Q: What does RPBE on rescaled PBEsol geometries give for the (01-18) surface of Co in P63/mmc (unreconstructed, vicinal to (0001)) (remark: not checked against measurements)?
A: The work function is 4.4 eV.
Experimentally, Co (phase not stated) has a work function of 5 eV (typical literature value).

Task: estimate the PBEsol result for Zn-doped Rh(111) with 0.25 ML Zn substituted in the surface layer (remark: the added element's arrangement is assumed).
Answer: work function 5.1 eV

Task: estimate the r2SCAN on r2SCAN+rVV10 geometries result for the bare Cu(110) surface.
Answer: work function 4.5 eV

Q: What does RPBE on rescaled PBEsol geometries give for the (30-34) surface plane of hexagonal ruthenium in P63/mmc, no. 194 (unreconstructed stepped surface, (10-11) terraces with closely spaced top two planes, edge termination second lowest in PBEsol energy, with 7-fold coordinated Ru as its least coordinated atom) (remark: not checked against measurements)?
A: The work function is 4.6 eV.
As measured, Ru (hcp, P63/mmc) has a work function of 4.71 eV (298 K).

Task: estimate the rev-vdW-DF2 result for the (100) surface plane of tetragonal titanium trialuminide in I4/mmm, no. 139 (axes: 3.8 × 3.8 × 8.6 Å) (remark: not checked against measurements).
Answer: work function 4.5 eV

Q: What does r2SCAN+rVV10 on rescaled PBEsol geometries give for the (113) surface plane of cubic titanium nitride in Fm-3m, no. 225 (unreconstructed stepped surface with N-terminated (111) terraces, edge termination ranked second in stability by PBEsol at midpoint chemical potentials, minimum coordination number 3 (on Ti), N-deficient by 1.3 atoms per period vs. bulk and terraces) (remark: not checked against measurements; run without spin, though a magnetic state lies lower)?
A: The work function is 3.5 eV.
In experiments on TiN (Fm-3m), the work function is 4.5 eV.

Q: What does RPBE//rev-vdW-DF2 give for the (102) surface plane of orthorhombic Rh2Si in Pnma, no. 62 (outer planes as cut: Rh/Rh/Rh/Rh at depths of 0.0/0.5/0.9/1.1 Å, axes: 5.5 × 3.9 × 7.4 Å) (remark: not checked against measurements)?
A: The work function is 4.5 eV.

Task: estimate the r2SCAN+rVV10 result for Pb-doped Mo(110) with 0.25 ML Pb substituted in the surface layer (remark: the added element's arrangement is assumed).
Answer: work function 4.3 eV

Task: estimate the RPBE//rev-vdW-DF2 result for the (101) surface plane of tetragonal molybdenum disilicide in I4/mmm, no. 139 (outer planes as cut: Mo/Si/Si/Mo at depths of 0.0/1.0/2.0/3.0 Å, axes: 3.2 × 3.2 × 7.9 Å) (remark: not checked against measurements).
Answer: work function 3.4 eV
In the lab, MoSi2 (I4/mmm) shows a work function of 4.73 eV.

Task: estimate the RPBE//rev-vdW-DF2 result for the (001) surface plane of orthorhombic platinum silicide in Pnma, no. 62 (outer planes as cut: Pt/Pt/Si/Si at depths of 0.0/0.7/1.3/2.3 Å, axes: 5.7 × 3.6 × 6.0 Å) (remark: not checked against measurements).
Answer: work function 4.8 eV
In the lab, PtSi (Pnma) shows a work function of 4.97 eV.

Q: What does rev-vdW-DF2 give for the (310) surface of CuAl2 in I4/mcm (outer planes as cut: Cu2/Al/Al/Al at depths of 0.0/0.3/0.4/1.6 Å, axes: 6.0 × 6.0 × 4.9 Å) (remark: not checked against measurements)?
A: The work function is 4.4 eV.

Task: estimate the RPBE//rev-vdW-DF2 result for the (101) surface of RhSi in Pnma (outer planes as cut: Si/Si/Si/Si at depths of 0.0/0.5/1.6/2.0 Å, axes: 5.6 × 3.1 × 6.4 Å) (remark: not checked against measurements; the surface reconstructs far from this termination).
Answer: work function 4.7 eV

Task: estimate the RPBE on rescaled PBEsol geometries result for the (223) surface plane of cubic aluminum in Fm-3m, no. 225 (vicinal to (111), no surface reconstruction) (remark: not checked against measurements).
Answer: work function 4.1 eV
Experiment gives Al (Fm-3m) a work function of 4.1 eV (typical value).

Task: estimate the r2SCAN+rVV10 on rescaled PBEsol geometries result for the Al-ended (100) surface of NiAl in Pm-3m (unreconstructed) (remark: not checked against measurements).
Answer: work function 4.1 eV

Task: estimate the r2SCAN+rVV10//rev-vdW-DF2 result for the (210) surface of TiSi in Pnma (outer planes as cut: Ti2/Ti2/Si2/Si2 at depths of 0.0/0.5/0.6/2.3 Å, axes: 6.5 × 3.6 × 5.0 Å) (remark: not checked against measurements).
Answer: work function 3.5 eV

Q: What does RPBE on rescaled PBEsol geometries give for the (2 2 -1) free surface of tungsten disilicide (C11b structure, unreconstructed, vicinal to (110), lowest-energy edge termination in PBEsol at midway chemical potentials, whose least coordinated atom is Si with 5 neighbours, with 1 more Si atom per period than the crystal and its terraces would have) (remark: not checked against measurements)?
A: The work function is 4.2 eV.

Task: estimate the rev-vdW-DF2 result for the (101) surface plane of tetragonal tantalum trialuminide in I4/mmm, no. 139 (outer planes as cut: Al/Ta/Al/Al at depths of 0.0/0.9/1.8/2.6 Å, axes: 3.8 × 3.8 × 8.6 Å) (remark: not checked against measurements).
Answer: work function 4.6 eV
As measured, Al3Ta (phase not stated) has a work function of 3 eV (1500 K, approximate).

Q: What does PBEsol give for Pb-doped Ir(111) with 0.25 ML Pb substituted in the surface layer (remark: the added element's arrangement is assumed)?
A: The work function is 4.3 eV.

Q: What does RPBE give for W(110) with Pd in a quarter of its top layer (remark: the added element's arrangement is assumed)?
A: The work function is 4.6 eV.

Q: What does PBEsol give for the O/Pt(111) adsorption system (θ_O = 1/4 ML) (remark: the added element's arrangement is assumed)?
A: The work function is 5.8 eV.

Q: What does rev-vdW-DF2 give for the (211) surface plane of cubic cobalt disilicide in Fm-3m, no. 225 (remark: not checked against measurements)?
A: The work function is 5.0 eV.
When CoSi2 (Fm-3m) is measured, the work function is 4.55 eV (polycrystal).

Task: estimate the RPBE on rescaled PBEsol geometries result for the (3 2 -1) free surface of cubic ruthenium aluminide in Pm-3m, no. 221 (vicinal to (110), no surface reconstruction) (remark: not checked against measurements).
Answer: work function 4.5 eV

Task: estimate the RPBE result for Si-doped Ta(110) with 0.25 ML Si substituted in the surface layer (remark: the added element's arrangement is assumed).
Answer: work function 4.2 eV

Q: What does optB88-vdW//rev-vdW-DF2 give for the (110) surface of ScSi in Cmcm (outer planes as cut: Si/Sc/Sc/Si at depths of 0.0/1.0/2.1/3.1 Å, axes: 4.0 × 9.9 × 3.7 Å) (remark: not checked against measurements)?
A: The work function is 4.9 eV.

Q: What does PBEsol give for the (331) surface of NiSi2 (fluorite structure, unreconstructed, terrace ending in a whole Si-Ni-Si layer, vicinal to (111), second lowest-energy edge termination in PBEsol at midway chemical potentials, whose least coordinated atom is Ni with 4 neighbours, with 1 fewer Si atom per period than the crystal and its terraces would have) (remark: not checked against measurements)?
A: The work function is 4.7 eV.

Q: What does RPBE//rev-vdW-DF2 give for the (001) surface plane of orthorhombic titanium disilicide in Fddd, no. 70 (axes: 4.8 × 8.3 × 8.5 Å) (remark: not checked against measurements)?
A: The work function is 3.6 eV.
Measurements on TiSi2 (Fddd) find a work function of 3.95 eV.

Q: What does rev-vdW-DF2 give for the (101) surface plane of orthorhombic iridium monosilicide in Pnma, no. 62 (outer planes as cut: Si/Si/Ir2/Ir at depths of 0.0/0.5/0.7/2.4 Å, axes: 5.6 × 3.3 × 6.3 Å) (remark: not checked against measurements)?
A: The work function is 5.2 eV.
As measured, IrSi (Pnma) has a work function of 5.08 eV (photoemission in UHV).

Q: What does RPBE//rev-vdW-DF2 give for the (101) surface plane of tetragonal zirconium trialuminide in I4/mmm, no. 139 (outer planes as cut: Zr/Al/Zr/Al at depths of 0.0/0.5/0.9/1.4 Å, axes: 4.0 × 4.0 × 17.3 Å) (remark: not checked against measurements)?
A: The work function is 3.2 eV.
As measured, ZrAl3 (phase not stated) has a work function of 3.31 eV (1400 K, approximate).

Task: estimate the rev-vdW-DF2 result for the (211) surface plane of tetragonal vanadium trialuminide in I4/mmm, no. 139 (outer planes as cut: Al/V/Al/Al at depths of 0.0/0.4/0.8/1.2 Å, axes: 3.8 × 3.8 × 8.3 Å) (remark: not checked against measurements).
Answer: work function 4.2 eV